Mg3Cd2ZnTe6 in P-4m2 by r2SCAN meta-GGA → CBM effective mass 0.16 m₀
In4AlAsSb4 in R3m, -0.5% biaxial strain in the (0001) plane by PET-OMat-S (machine-learned potential) → atomic volume 34 Å^3/atom
La2Te2S in R-3m by r2SCAN+D3(BJ) → directionally averaged hole effective mass (harmonic mean) 1.360 m₀
TaW3Cu2 in Cmmm by HSE06 hybrid DFT → bulk modulus K 221 GPa
Pb2Se3 in R-3c by r2SCAN+rVV10 → crystal density 7.106 g/cm3, nearest-neighbor distance averaged over all atoms 2.868 Å, lattice constant a 7.306 Å, lattice parameter c 19.76 Å, average distance from the Se site to its 3 nearest neighbors 2.904 Å
orthorhombic BaCu2Se2, ε_biax = -1.5% in the (001) plane by evGW@r2SCAN → computed band gap E_g 1.3 eV; vs observed: unstrained BaCu2Se2 (Pnma): band gap 1.63 eV (diffuse reflectance)
Sc4Bi2PSe in P4/mmm by r2SCAN meta-GGA → bulk modulus K 76 GPa
AgAl3In2Se8 in P-4 by HSE06 hybrid DFT → atomic volume 27 Å^3/atom
MoRuIrO6 in P-3m1 by rMS-RPBEl → computed band gap E_g 0.0 eV
La2Bi2In2O in I4/mmm by DFT (PBEsol) → electronic density of states near the Fermi level (within about 0.2 eV) 0.547 states/eV per atom, shear modulus (VRH average) 12.68 GPa, Hill-averaged Young's modulus 34.88 GPa, C11 63.34 GPa, C12 35.82 GPa, C13 29.20 GPa
La2FeRhGe4 in Amm2 by LAK (remark: doubtful: the average over energy may be far from the value at the Fermi level itself, and can even change the other way) → electronic density of states near the Fermi level (within about 0.2 eV) 0.383 states/eV per atom
MnTaMoIr in P4_2/mmc by r2SCAN meta-GGA (remark: doubtful) → electronic density of states near the Fermi level (within about 0.4 eV) 0.490 states/eV per atom, spin polarization near E_F 51.96 %, largest atomic spin magnetic moment 3.659 μB, μ_orb of the most magnetic element 0.057 μB, energy difference ΔE with respect to the F-43m ordered configuration -51.54 meV atom⁻¹